First-principles data

When TiZrO4 (Pbcn) is measured, the formation enthalpy is -2024.1 kJ/mol (298 K). We ran PW91 on TiZrO$_4$ (I4$_1$/a, No. 88) and found that its energy of formation is -3.45 eV/atom.
When Pb2SnTiO6 (R3m) is calculated with PBEsol, the density is 8.662 g/cm³, the mean distance to the nearest neighbour is 2.073 Å and the lattice constant a is 5.669 Å.
We ran r2SCAN on SnZnO$_2$ (P3m1, No. 156) (pressure: 12 GPa) and found that its volume is 13.0 Å³/atom.
We ran PBEsol on wurtzite CdSe (remark: without LO-TO splitting) and found that its top optical phonon is 186 cm-1.
When BaFe$_2$ZrO$_6$ (P4/mmm, No. 123) is calculated with PW91, the density of states within about 0.2 eV of the Fermi level is 0.512 states/eV per atom, the spin polarisation near the Fermi level is -61.06 % and the largest spin moment on one atom is 2.362 μB.
When HfSe$_2$ (P$\bar{3}$m1, No. 164) (in the HfS$_2$ lattice) is calculated with rev-vdW-DF2, the density of states within about 0.2 eV of the Fermi level is 0.087 states/eV per atom.
We ran EAM (force field) on Co$_5$AgCu$_2$ (Pm, No. 6) and found that its lowest optical phonon at the zone centre (negative if imaginary) is 90.95 cm⁻¹.
We ran PBE on a 2D sheet of GeSe (remark: doubtful) and found that its electron affinity is 3.78 eV.
When Sb3GaPAs3 (Pmm2) is calculated with LDA, the lowest optical phonon at the zone centre (negative if imaginary) is 50.65 cm⁻¹.
We ran PBE+D3 on AsAl$_2$BN$_4$ (Cm, No. 8) (remark: doubtful: it includes the strain energy of another functional's geometry) and found that its energy of formation is -0.55 eV/atom.
When ferberite (FeWO$_4$) (under uniaxial strain of +1.6% in the [001] direction) is calculated with BLYP, the net moment is 0.67 μB/atom.
When BaPbSn2O6 (Pmm2) is calculated with PBE, the energy of formation is -1.77 eV/atom.
When Hf$_2$SSe$_3$ (P$\bar{3}$m1, No. 164) is calculated with PBE+D3(BJ), the volume is 23.5 Å³/atom.
We ran PBE on Zr$_3$TiO$_8$ (Pmm2, No. 25) and found that its hole mass (harmonic mean over directions) is 1.588 m_e.
We ran SCAN on GeSi$_{13}$ (R3, No. 146) and found that its hole mass (harmonic mean over directions) is 0.225 m_e.
We ran PBE+D3 on CuInBr$_4$ (C2/m, No. 12) (pressure: 2 GPa) and found that its calculated band gap is 0.20 eV.
We ran PBE on Pb$_2$HfTiO$_6$ (Pmm2, No. 25) and found that its lowest optical phonon at the zone centre (negative if imaginary) is -45.45 cm⁻¹, its mean electronic relative permittivity is 6.290 and its long-wavelength refractive index (mean over directions) is 2.508.
Measurements on unstrained Ni2MnSn (Fm-3m) find a saturation moment per atom of 1.002 μB (low-temperature magnetization). When Heusler Ni2MnSn (Fm-3m) (+1.6% biaxial strain in the (111) plane, other dimensions held) is calculated with rSCAN, the net moment is 1.10 μB/atom.
When Ru$_5$Ni (P$\bar{3}$m1, No. 164) is calculated with PBEsol, the density of states within about 0.4 eV of the Fermi level is 0.964 states/eV per atom.
We ran AM05 on ScNbO$_4$ (Cmmm, No. 65) ([100]–[001] shear strain: +1.2%) and found that its mean electron mass is 0.82 m_e.
When HfSnS4 (Pmmn) is calculated with PBEsol (remark: doubtful), the mean electron mass is 0.28 m_e.
We ran PBE on Rb$_2$CaZnF$_6$ (P4/mmm, No. 123) and found that its calculated band gap is 4.68 eV.
We ran PBEsol on V$_2$WC$_3$ (P$\bar{6}$2c, No. 190) and found that its energy of formation is -0.17 eV/atom.
When HfSiO$_4$ (P2$_1$, No. 4) (-3% isotropic strain within the (001) plane) is calculated with r2SCAN, the mean electron mass is 0.64 m_e.
When BiSb$_3$Te$_6$ (Cm, No. 8) (+1% isotropic strain within the (100) plane) is calculated with PBE+D3(BJ), the longest distance from Sb to its first shell of neighbours is 3.297 Å and the strain normal to the (100) plane is -1.072 %.
We ran PBE on BaSrZrTiO$_6$ (Pmm2, No. 25) (under uniaxial strain of +0.75% in the [001] direction) and found that its longest distance from Ba to its first shell of neighbours is 3.053 Å and its mean transverse strain is -0.156 %.
When stannite-type Cu$_2$ZnSnS$_4$ is calculated with PBEsol, the energy relative to the I-4 structure is 2.89 meV/atom.
We ran MACE-MPA-0 (machine-learned potential) on TlIn$_3$SbBi$_3$ (Amm2, No. 38) (+3% (001) biaxial strain, out-of-plane dimension fixed) and found that its energy relative to the unstrained cell is 10.50 meV/atom and its mean in-plane stress, positive in tension is 1.721 GPa.
Experimentally, unstrained SrSnO3 (orthorhombic, Pnma) has a density of 6.56 g/cm³ (powder, X-ray density). We ran PBE on cubic SrSnO$_3$ (under uniaxial strain of +2% in the [001] direction) and found that its density is 6.005 g/cm³, its mean distance to the nearest neighbour is 2.227 Å, its shortest distance from Sn to its first shell of neighbours is 2.047 Å, its longest distance from Sn to its first shell of neighbours is 2.097 Å and its mean transverse strain is -0.413 %.
We ran GFN1-xTB (tight binding) on AlB$_3$N$_2$P$_2$ (P3m1, No. 156) and found that its volume is 12.0 Å³/atom.
We ran GLLB-SC on Li$_2$NbBiO$_6$ (R$\bar{3}$, No. 148) (uniaxial ε_[0001] = +1.5%, ε$_⊥$ = 0) and found that its calculated smallest direct gap is 3.181 eV.
We ran GFN1-xTB (tight binding) on HfTi6C7 (R-3m) and found that its shear modulus (Hill average) is 138.4 GPa, its Young's modulus (Hill average) is 350.5 GPa, its elastic constant C11 is 438.0 GPa, its elastic constant C12 is 158.4 GPa, its elastic constant C13 is 157.7 GPa and its elastic constant C33 is 423.9 GPa.